{"compound": "InGaPAs", "space_group": "P3m1", "system": "-0.8% biaxial strain in the (0001) plane", "method": "HSE03", "theoretical minimum direct band gap [eV]": 0.528}
{"compound": "TlI", "space_group": "Fm-3m", "observed": "TlI (Cmcm): band gap = 2.8 eV", "method": "AM05", "theoretical minimum direct band gap [eV]": 1.887}
{"compound": "trigonal Hf₂TiS₆", "space_group": "P3̄m1", "system": "on the lattice of Hf2TiSe6", "method": "hybrid DFT (HSE06)", "theoretical minimum direct band gap [eV]": 1.499}
{"compound": "4H-SiC", "space_group": "P63mc", "observed": "SiC (cubic, F-43m): smallest direct gap = 6.0 eV (300 K)", "method": "DFT (PBE)", "theoretical minimum direct band gap [eV]": 3.341}
{"compound": "trigonal MgHgZnS₃", "space_group": "P3m1", "method": "PW91", "theoretical minimum direct band gap [eV]": 0.920}
{"compound": "orthorhombic Cs₂PtCl₃F₃", "space_group": "Fmm2", "method": "PBE0", "theoretical minimum direct band gap [eV]": 4.323}
{"compound": "orthorhombic Al₃PAs₂", "space_group": "Cmc2₁", "system": "+1.5% uniaxial strain along [010]", "method": "DFT (PBEsol)", "theoretical minimum direct band gap [eV]": 1.763}
{"compound": "monoclinic Na₂CO₃", "space_group": "C2/m", "method": "HSE06@PBE", "theoretical minimum direct band gap [eV]": 6.106}
{"compound": "rhombohedral PbZnSeTe", "space_group": "R3m", "system": "on the lattice of PbSnSeTe", "method": "HSE06@PBE", "theoretical minimum direct band gap [eV]": 1.167}
{"compound": "Ge₂PBr", "system": "ultrathin sheet, +2% biaxial strain in its plane", "method": "HSEsol", "theoretical minimum direct band gap [eV]": 1.658}
{"compound": "orthorhombic RbNaLi₂O₂", "space_group": "Pmn2₁", "system": "+2.4% uniaxial strain along [001], other dimensions held", "method": "PBE0@PBE", "theoretical minimum direct band gap [eV]": 3.766}
{"compound": "tetragonal LiKBr₂", "space_group": "P4/mmm", "system": "on the lattice of LiTlBr2", "method": "WC", "theoretical minimum direct band gap [eV]": 3.206}
{"compound": "cubic Cd₃HgTe₄", "space_group": "P4̄3m", "system": "at 2 GPa", "observed": "Cd0.75Hg0.25Te (alloy, F-43m): optical gap = 1.03 eV (film, electrodeposited, annealed at 300 C, optical absorption)", "method": "HSE06@PBE", "theoretical minimum direct band gap [eV]": 1.165}
{"compound": "GeBi2Te4", "space_group": "R-3m", "system": "-3% biaxial strain in the (0001) plane, other dimensions held", "observed": "unstrained GeBi2Te4 (R-3m): band gap = 0.2 eV", "method": "hybrid DFT (HSE06)", "theoretical minimum direct band gap [eV]": 0.917}
{"compound": "La2GaAlO6", "space_group": "C2/m", "system": "+1% biaxial strain in the (001) plane", "method": "DFT (PBE)", "theoretical minimum direct band gap [eV]": 4.103}
{"compound": "orthorhombic SnGeN₂", "space_group": "Ima2", "system": "-2.25% biaxial strain in the (001) plane", "method": "GLLB-SC", "theoretical minimum direct band gap [eV]": 1.987}
{"compound": "cubic Cs₃Sb", "system": "-2% uniaxial strain along [110]", "observed": "unstrained Cs3Sb (alloy, Fd-3m): band gap = 1.6 eV (300 K)", "method": "HSE06@PBE", "theoretical minimum direct band gap [eV]": 1.547}
{"compound": "W2Se3Te", "system": "sheet, -3% uniaxial strain in its plane, at right angles to a shortest lattice vector", "method": "HSE06@PBE", "theoretical minimum direct band gap [eV]": 1.983}
{"compound": "monoclinic HfTi₂SiO₈", "space_group": "Pm", "system": "+3% uniaxial strain along [010]", "method": "DFT (r2SCAN)", "theoretical minimum direct band gap [eV]": 2.189}
{"compound": "CSn3O8", "space_group": "R3m", "method": "HSEsol", "theoretical minimum direct band gap [eV]": 2.013}
{"compound": "monoclinic Sc₄AlN₅", "space_group": "C2/m", "system": "-1% biaxial strain in the (010) plane", "method": "DFT (PBE)", "theoretical minimum direct band gap [eV]": 1.296}
{"compound": "orthorhombic GeSi₂O₆", "space_group": "C222", "method": "DFT (PBE)", "theoretical minimum direct band gap [eV]": 4.549}
{"compound": "orthorhombic LaBiAl₂O₆", "space_group": "Imm2", "method": "DFT (LDA)", "theoretical minimum direct band gap [eV]": 3.228}
{"compound": "hexagonal Ca₂H₃NO₆", "space_group": "P6̄2m", "method": "GW (G0W0 from PBE)", "theoretical minimum direct band gap [eV]": 6.867}
{"compound": "cubic KSnF₃", "space_group": "Pm3̄m", "method": "DFT (PBEsol)", "theoretical minimum direct band gap [eV]": 1.505}
{"compound": "hexagonal WS₂", "space_group": "P6₃/mmc", "system": "-0.8% biaxial strain in the (0001) plane", "observed": "WS2 (P63/mmc): smallest direct gap = 1.97 eV (roughly, as the A exciton's energy, at an unstated temperature, by spectroscopic ellipsometry, on exfoliated multilayer flakes)", "method": "PBE+D3(BJ)", "theoretical minimum direct band gap [eV]": 1.948}
{"compound": "Sc4GeO8", "space_group": "C2/m", "system": "on the lattice of Ga4GeO8", "method": "LAK", "theoretical minimum direct band gap [eV]": 4.543}
{"compound": "hexagonal Al₂PCl", "space_group": "P6̄m2", "method": "HSE03", "theoretical minimum direct band gap [eV]": 1.305}
{"compound": "layered hexagonal AlN", "system": "started as P63/mmc", "observed": "AlN (F-43m): smallest direct gap = 5.93 eV (film, spectroscopic ellipsometry)", "method": "DFT (PBE)", "theoretical minimum direct band gap [eV]": 3.269}
{"compound": "valentinite (Sb₂O₃)", "observed": "band gap = 3.32 eV (powder, UV-Vis diffuse reflectance)", "method": "PBE+D4", "theoretical minimum direct band gap [eV]": 1.888}
{"compound": "HfSi3O8", "space_group": "R3m", "method": "hybrid DFT (HSE06)", "theoretical minimum direct band gap [eV]": 6.084}
{"compound": "rock-salt CsF", "space_group": "Fm-3m", "method": "HSE06@PBE", "theoretical minimum direct band gap [eV]": 7.598}